Computed values

PET-OMAD-S (machine-learned potential) predicts that Cu3Au-type PdCu3 (remark: without LO-TO splitting) has a top zone-centre optical mode of 244 cm-1. WC predicts that diamond-cubic germanium (remark: without LO-TO splitting) has a top zone-centre optical mode of 287 cm-1. As measured, it has a highest zone-centre phonon of 301 cm⁻¹ (Raman spectroscopy). GGA-PBEsol predicts that GeSiO4 in P2 (-1.5% uniaxial strain along [001], other dimensions held) (remark: without LO-TO splitting) has a top zone-centre optical mode of 1085 cm-1. PET-OMat-S (machine-learned potential) predicts that tausonite (strontium titanium trioxide) (+4.5% biaxial strain in the (001) plane) (remark: without LO-TO splitting) has a top zone-centre optical mode of 503 cm-1. Experiment gives unstrained SrTiO3 (cubic perovskite, Pm-3m) a highest zone-centre phonon of 546 cm⁻¹ (earlier experimental reports). PET-MAD-S 1.6 (machine-learned potential) predicts that beta-tritin tetranitride (remark: without LO-TO splitting) has a top zone-centre optical mode of 755 cm-1. GGA-PBE predicts that Ba3ZrSn2O9 in P4/mmm (remark: without LO-TO splitting) has a top zone-centre optical mode of 683 cm-1. PET-OMAD-S (machine-learned potential) predicts that ordered Nb0.5Ta0.5C in R-3m, No. 166 (on the lattice of HfTaC2) (remark: without LO-TO splitting) has a top zone-centre optical mode of 644 cm-1. BLYP gives scandium(III) nitride (ScN) in P63mc, No. 186 (on the lattice of InN) (remark: without LO-TO splitting) a top zone-centre optical mode of 489 cm-1. In the lab, ScN (Fm-3m) shows a highest zone-centre phonon of 340.7 cm⁻¹ (film, spectroscopic ellipsometry). r2SCAN meta-GGA gives B2NP in P3m1, No. 156 (remark: without LO-TO splitting) a top zone-centre optical mode of 970 cm-1. GGA-PBEsol predicts that Ga3Sn in Cm, No. 8 (remark: without LO-TO splitting) has a top zone-centre optical mode of 226 cm-1. MACE-MPA-0 (machine-learned potential) predicts that BaPbFeBiO6 in F-43m, No. 216 (remark: without LO-TO splitting) has a top zone-centre optical mode of 618 cm-1. GFN1-xTB (tight binding) predicts that In2Al3P4As in R3m, No. 160 (remark: without LO-TO splitting) has a top zone-centre optical mode of 424 cm-1.